MnCr2WO8 [Cmmm] by hybrid DFT (HSE06) => largest single-site spin moment (m_max) 3.112 Bohr magnetons
TiVO4(010) [Imm2], 9.4 Å film by hybrid DFT (HSE06) => largest single-site spin moment (m_max) 0.932 Bohr magnetons
Sr2TiRuO6 [Fm-3m] by DFT (r2SCAN) => largest single-site spin moment (m_max) 1.250 Bohr magnetons, Poisson's ratio (Hill) 0.272, longitudinal wave speed cL in a polycrystal 7.548 km/s, transverse elastic wave velocity in the polycrystal 4.226 km/s, elastic Debye temperature θD 611.5 K
MnGeCl4 [C2/m], ultrathin sheet, 2 layers by PBEsol+SOC => largest single-site spin moment (m_max) 4.425 Bohr magnetons, maximum absolute m_orb over all atomic sites 0.003 Bohr magnetons
VCoSi(11-20) [R-3m], 5.6 Å film by DFT (r2SCAN) => largest single-site spin moment (m_max) 2.064 Bohr magnetons
SiO2 [P6322], Re substituting for Si, 25% Re by WC (remark: doubtful: differences from other cells or methods may come from unequal k-meshes, smearings or other settings) => largest single-site spin moment (m_max) 0.397 Bohr magnetons
CsRb3RhO4 [Cm] by hybrid DFT (HSE06) => largest single-site spin moment (m_max) 1.714 Bohr magnetons, median optical transition energy 7.745 eV, excess enthalpy over a mechanical mixture of C2/m Cs4RhO4 and C2/m Rb4RhO4 4.786 meV/atom
Ag2RuBr6, ultrathin sheet by DFT (r2SCAN) => largest single-site spin moment (m_max) 1.220 Bohr magnetons
La2FeAlO6 [I4/m] by DFT-PBEsol (remark: not the ground state) => largest single-site spin moment (m_max) 3.872 Bohr magnetons
RbTiSe2(001) [C2/c], 11.0 Å film by DFT (LDA) => largest single-site spin moment (m_max) 1.245 Bohr magnetons
Y3ScO6 [R-3], Mo_Y, 1 in 12 by DFT (r2SCAN) (remark: doubtful: two programs disagree under PBEsol) => largest single-site spin moment (m_max) 1.975 Bohr magnetons
CrPS3Te [C2/m], ultrathin sheet, 1 layer by rVV10 => largest single-site spin moment (m_max) 2.729 Bohr magnetons
RaMn2O3 [C2/m] by DFT-PBEsol => largest single-site spin moment (m_max) 3.850 Bohr magnetons
RuIr2Co9 [P-6m2] by hybrid DFT (HSE06) => largest single-site spin moment (m_max) 2.139 Bohr magnetons
TiIrCoSi [F-43m] by DFT (r2SCAN) (remark: not the ground state) => largest single-site spin moment (m_max) 1.655 Bohr magnetons
BaCoS2O8 [R-3] by r²SCAN+rVV10 => largest single-site spin moment (m_max) 2.686 Bohr magnetons
LuF3 [Pm-3m], neutral Cu interstitial, 32-atom cell by PBEsol+U (remark: doubtful: differences from other cells or methods may come from unequal k-meshes, smearings or other settings) => largest single-site spin moment (m_max) 0.581 Bohr magnetons
Li4SrBi2 [R-3m], neutral Bi vacancy, 49-atom cell by DD-RSH-CAM => largest single-site spin moment (m_max) 0.026 Bohr magnetons
Cs2PdH2 [Pnnm], V_H⁰, 30-atom cell by mBEEF (remark: doubtful: the result may have an error that comes from the set-up or the analysis) => largest single-site spin moment (m_max) 0.185 Bohr magnetons
Fe5BrO8 [Pmm2], far pair by HSE12s => largest single-site spin moment (m_max) 4.301 Bohr magnetons
KAg2FeV2O8 [P-3] by BEEF-vdW (remark: not the ground state) => largest single-site spin moment (m_max) 3.953 Bohr magnetons [measured: ordered moment = 3 μB (for Fe, 1.5 K, neutron powder diffraction)]
SrV3O8(100) [C2/m], 4.3 Å film by r²SCAN+rVV10 => largest single-site spin moment (m_max) 0.423 Bohr magnetons
Rb2MnI6(111) [Fm-3m], 12.8 Å film by DFT-PBEsol => largest single-site spin moment (m_max) 3.187 Bohr magnetons
LiLa2FeO6 [R-3] by vdW-DF (remark: not the ground state) => largest single-site spin moment (m_max) 2.276 Bohr magnetons